Calculations on InYSn2 (P4/mmm, tetragonal) with DFT (r2SCAN) yield a formation energy of -0.47 eV per atom.
Calculations on RaSnF6 (R-3) with HSEsol yield a computed energy band gap of 7.55 eV.
Calculations on NaLiCdO2 (C2/m, monoclinic) with HISS yield a computed direct gap Eg,dir of 3.177 eV.
Calculations on Hf5Ni3 (P4/mmm, tetragonal) with SCAN yield a mean density of states in a window of roughly ±0.2 eV centred on EF of 0.801 states/eV per atom.
In experiments on unstrained C (diamond, Fd-3m), the electronic permittivity is 5.7 and the refractive index is 2.42 (average index). With N12, we obtain for diamond (C) (under +3.38% shear between [001] and [110]) a minimum optical phonon frequency ω_min at the Γ point (imaginary modes negative) of 1252 cm⁻¹, an average high-frequency dielectric constant of 6.485 and a long-wavelength refractive index n∞ averaged over polarisation directions of 2.547.
Calculations on Y6Cr2InN3 (C2/m, monoclinic) with DFT (LDA) (remark: not the ground state) yield a mean density of states in a window of roughly ±0.4 eV centred on EF of 0.701 states/eV per atom, a spin polarization around the Fermi energy of 2.59 % and a maximum site-projected spin moment of 4.170 Bohr magnetons.
With DFT-PBEsol, we obtain for V2Al (Cmcm) (at 6 GPa) a mean density of states in a window of roughly ±0.2 eV centred on EF of 0.873 states/eV per atom.
As measured, Ga0.5In0.5Sb (alloy, F-43m) has a thermal conductivity of 0.053 W/(cm K) (polycrystal, 300 K). With PET-MAD-S 1.6 (machine-learned potential), we obtain for InGaSb2 (Pmc21) a minimum optical phonon frequency ω_min at the Γ point (imaginary modes negative) of 37.72 cm⁻¹, an average lattice thermal conductivity at room temperature of 11.35 W/m·K and an average lattice thermal conductivity of the isotopically pure crystal at room temperature of 11.43 W/m·K.
With vdW-DF3-opt1, we obtain for Au2CdPbS2Se2 (Fmm2, orthorhombic) (remark: doubtful: it includes the strain energy of another functional's geometry) a formation energy of -0.15 eV per atom.
In experiments on Rb2ZrCl4Br2 (alloy, Fm-3m), the optical gap is 3.78 eV (optical band gap). With AM05, we obtain for Rb2ZrCl4Br2 (I4/mmm) a computed energy band gap of 3.08 eV.
With hybrid DFT (HSE06), we obtain for In2Ga2Se3S (Pm, monoclinic) (remark: doubtful: the cell may not be fully relaxed) a volume per atom of 31.1 Å³/atom.
Calculations on TiMo3CN3 (Pm-3m, cubic) with hybrid DFT (HSE06) yield a formation energy of -0.40 eV per atom.
Experiment gives unstrained Al4C3 (R-3m) a band gap of 2.3 eV (single crystal, optical absorption). Calculations on rhombohedral Al4C3 (-1% isotropic strain within the (10-10) plane) with hybrid DFT (HSE06) yield a computed energy band gap of 2.07 eV.
With PET-MAD-S 1.6 (machine-learned potential), we obtain for AgInTe2 (R3m, rhombohedral) a minimum optical phonon frequency ω_min at the Γ point (imaginary modes negative) of 27.55 cm⁻¹.
With AM05, we obtain for MgRuRhSi (F-43m, cubic) a volume per atom of 13.0 Å³/atom.
Calculations on LaCu2Al (R-3m, rhombohedral) with vdW-DF2 yield a volume per atom of 21.4 Å³/atom.